Calculated properties

* cubic In1 N1 Ti3 [Pm-3m, cubic]: DFT (PBEsol) cell parameter a 4.149 Å; vs expt.: a = 4.19 Å (powder)
* monoclinic Br6 K2 Ru1 [C2/m, monoclinic]: r2SCAN meta-GGA cell parameter a 12.36 Å, cell parameter along the b axis 7.426 Å, cell parameter along the c axis 7.562 Å
* MgAg2GeS4 [I-4]: r2SCAN meta-GGA cell parameter a 5.753 Å, cell parameter along the c axis 10.81 Å
* alpha-PbO2-type SnO$_{2}$: HSE06 hybrid DFT cell parameter a 4.723 Å, cell parameter along the b axis 5.736 Å, cell parameter along the c axis 5.225 Å, volumetric mass density 7.072 g/cm^3, average nearest-neighbor distance 2.031 Å, minimum atomic pair distance r$_{min}$ 2.031 Å; vs expt.: a = 4.714, b = 5.727, c = 5.214 Å (powder, X-ray diffraction, on the paper's own axes); SnO2 (P42/mnm): density = 7 g/cm³ (288 to 298 K)
* In4GaN5 [R3m], Sb substituting for N (site 5 of 5), 1 in 15: r2SCAN meta-GGA cell parameter a 3.535 Å, cell parameter along the c axis 43.47 Å, doped-site bond distance d$_{avg}$, averaged over the 4 nearest neighbours 2.583 Å, relative variation of the volume per atom 6.252 %
* MgZr3 [P4/mmm]: r2SCAN meta-GGA cell parameter a 3.156 Å, cell parameter along the c axis 9.279 Å
* kesterite Cu2ZnSnSe4 [I-4], Ca substituting for Cu (site 1 of 2), 1 in 10: r2SCAN meta-GGA cell parameter a 5.769 Å, cell parameter along the c axis 11.49 Å, doped-site bond distance d$_{avg}$, averaged over the 4 nearest neighbours 2.790 Å, relative variation of the volume per atom 3.424 %
* SrCr2P2 [I4/mmm], La substituting for Sr, 1 in 5: DFT (PBEsol) cell parameter a 3.722 Å, cell parameter along the c axis 12.21 Å, doped-site bond distance d$_{avg}$, averaged over the 8 nearest neighbours 3.106 Å, relative variation of the volume per atom -0.842 %
* tetragonal Cu1 Mg3 Sc4 [P4/mmm, tetragonal]: r2SCAN meta-GGA cell parameter a 3.316 Å, cell parameter along the c axis 15.85 Å, volumetric mass density 3.014 g/cm^3, average nearest-neighbor distance 3.019 Å, minimum atomic pair distance r$_{min}$ 2.801 Å
* rhombohedral Al3 Hf2 Rh1 [R-3m, rhombohedral], Fe$_\text{Rh}$ defect, 1 in 4: r2SCAN meta-GGA cell parameter a 5.241 Å, cell parameter along the c axis 12.57 Å, doped-site bond distance d$_{avg}$, averaged over the 6 nearest neighbours 2.587 Å, relative variation of the volume per atom -0.222 %
* C15 TiCo$_{2}$ [Fd-3m, cubic], Na$_\text{Ti}$ defect, 1 in 8: r2SCAN meta-GGA cell parameter a 6.598 Å, doped-site bond distance d$_{avg}$, averaged over the 16 nearest neighbours 2.807 Å, relative variation of the volume per atom 0.927 %
* monoclinic As7 B3 Ga4 [Cm, monoclinic], In$_\text{Ga}$ defect (site 3 of 4), 1 in 12: r2SCAN meta-GGA cell parameter a 6.510 Å, cell parameter along the b axis 3.759 Å, cell parameter along the c axis 21.91 Å, doped-site bond distance d$_{avg}$, averaged over the 4 nearest neighbours 2.517 Å, relative variation of the volume per atom 1.346 %
* trigonal Al1 As4 Ga5 Sb2 [P3m1, trigonal], Bi$_\text{Sb}$ defect (next to 4 Ga), 1 in 8: r2SCAN meta-GGA cell parameter a 4.116 Å, cell parameter along the c axis 20.38 Å, doped-site bond distance d$_{avg}$, averaged over the 4 nearest neighbours 2.657 Å, relative variation of the volume per atom 0.496 %
* tetragonal Co4 Ni1 Ru3 [P-4m2, tetragonal]: DFT (PBEsol) cell parameter a 3.558 Å, cell parameter along the c axis 7.210 Å, volumetric mass density 10.87 g/cm^3, average nearest-neighbor distance 2.513 Å, average distance from Ru to its 12 nearest neighbors 2.532 Å
* cubic Cu4 Sc1 Sn1 [F-43m, cubic]: r2SCAN meta-GGA cell parameter a 7.051 Å
* tetragonal Au2 Mg1 Sc3 [P4/mmm, tetragonal]: DFT (PBEsol) cell parameter a 3.418 Å, cell parameter along the c axis 10.29 Å
* orthorhombic Cs2 Mn3 Te4 [Ibam, orthorhombic], Bi$_\text{Te}$ defect, 1 in 16: r2SCAN meta-GGA (remark: not the ground state) cell parameter a 6.625 Å, cell parameter along the b axis 13.03 Å, cell parameter along the c axis 15.55 Å, doped-site bond distance d$_{avg}$, averaged over the 3 nearest neighbours 2.815 Å, relative variation of the volume per atom -0.158 %
* tetragonal B2 Ir5 Sc2 V1 [P4/mbm, tetragonal], Mn$_\text{Ir}$ defect (4-fold site), 1 in 20: r2SCAN meta-GGA cell parameter a 9.400 Å, cell parameter along the c axis 3.009 Å, doped-site bond distance d$_{avg}$, averaged over the 4 nearest neighbours 2.143 Å, relative variation of the volume per atom -1.196 %
* trigonal Co4 Fe2 Mn1 Pd2 [P3m1, trigonal], Ga$_\text{Co}$ defect (next to 9 Co and 3 Pd), 25% Ga: DFT (PBEsol) cell parameter a 2.660 Å, cell parameter along the c axis 18.00 Å, doped-site bond distance d$_{avg}$, averaged over the 12 nearest neighbours 2.610 Å, relative variation of the volume per atom 5.354 %
* tetragonal Ag2 Ga1 Ti1 [P4/mmm, tetragonal]: r2SCAN meta-GGA cell parameter a 2.950 Å, cell parameter along the c axis 7.783 Å, volumetric mass density 8.170 g/cm^3, average nearest-neighbor distance 2.834 Å, average distance from Ag to its 12 nearest neighbors 2.885 Å
* trigonal Pt3 Si5 Ti1 V1 [P3m1, trigonal], Fe$_\text{Pt}$ defect (site 3 of 3), 1 in 9: r2SCAN meta-GGA cell parameter a 3.840 Å, cell parameter along the c axis 12.55 Å, doped-site bond distance d$_{avg}$, averaged over the 8 nearest neighbours 2.324 Å, relative variation of the volume per atom -1.852 %
* hexagonal Pd2 Pt1 Sn3 Y3 [P-62m, hexagonal]: r2SCAN meta-GGA cell parameter a 7.501 Å, cell parameter along the c axis 4.012 Å, volumetric mass density 8.756 g/cm^3, average nearest-neighbor distance 2.876 Å, minimum atomic pair distance r$_{min}$ 2.793 Å
* ZrCoGe [Pnma]: r2SCAN meta-GGA cell parameter a 6.541 Å, cell parameter along the b axis 3.923 Å, cell parameter along the c axis 7.171 Å, volumetric mass density 8.041 g/cm^3, average nearest-neighbor distance 2.501 Å, average distance from Zr to its 16 nearest neighbors 3.036 Å
* ZrSnS2Se2 [C2/m], Pt substituting for Sn, 1 in 6: r2SCAN+D3(BJ) cell parameter a 13.55 Å, cell parameter along the b axis 3.718 Å, cell parameter along the c axis 6.500 Å, doped-site bond distance d$_{avg}$, averaged over the 6 nearest neighbours 2.504 Å, relative variation of the volume per atom -1.806 %